trigonal ordered Sn0.5Ge0.5 (P-3m1, #164), (10-10)-oriented surface, hydrogen-terminated film, 11.1 Å thick by PBE (remark: doubtful) => DOS near EF (about ±0.2 eV) 0.048 states/eV per atom
Zn6STe5 (P1) by r²SCAN => lattice parameter along the a axis 5.981 Å, lattice parameter b 7.333 Å, cell parameter along the c axis 8.483 Å, density ρ 5.473 g/cc, average nearest-neighbor distance 2.519 Å, average distance from S to its 4 nearest neighbors 2.384 Å
monoclinic As4P3I3 (Cm, #8), nanosheet, 1-layer by RPBE+D3 (remark: doubtful) => electron affinity (EA) 4.82 eV
rhombohedral FeCoC2O6 (R-3, #148) by PBE+U (remark: doubtful) => DOS near EF (about ±0.4 eV) 0.075 states/eV per atom, electron spin polarization in an energy window around EF -100 %
In6TeSe3S2, sheet by r2SCAN+D4 (remark: doubtful: it includes the strain energy of another functional's geometry) => ΔE_mix vs. isostructural 2D In3Se2S and 2D In3Te2S -1.985 meV/atom
greenockite (cadmium sulfide), (10-10)-oriented surface, thickness t = 3.6 Å by PBE+D3(BJ) => calculated minimum direct band gap 2.202 eV [experimental value: bulk CdS (P63mc): band gap = 2.5 eV (298 K)]
cubic ordered Ga0.75Al0.25N (P-43m, #215) by PBE+D3 => calculated largest energy gap near the Fermi level 2.338 eV, calculated ε(lowest unoccupied) − ε(highest occupied) 2.338 eV [experimental value: Ga0.75Al0.25N (alloy, P63mc): band gap = 3.95 eV (film, 106 nm, 300 K, spectroscopic ellipsometry)]
full-Heusler CrCo2Si, Nb_Cr, 1 out of 8 by MACE-MPA-0 (machine-learned potential) => substitution energy -0.09 eV
trigonal ordered Ge0.25Si0.75 (P3m1, #156), neutral Ge_Si (next to 1 Ge and 3 Si), (0001)-oriented, in-plane biaxial strain of -1.5%, supercell size 36 atoms by GFN1-xTB (tight binding) => calculated ε(lowest unoccupied) − ε(highest occupied) 0.154 eV
FeB-type lanthanum monosilicide (Pnma, #62), (010)-oriented surface, thickness t = 10.0 Å by WC => work function Φ 2.65 eV
monoclinic NbW2CN2 (C2, #5), neutral V_W, vs. pure elements, 24 atoms/cell by PET-OMat-S (machine-learned potential) => energy of formation 1.13 eV
cubic Y3AlN4 (P-43m, #215), neutral V_N, supercell size: 32 atoms by PBEsol => calculated largest energy gap near the Fermi level 0.352 eV, calculated ε(lowest unoccupied) − ε(highest occupied) 0.000 eV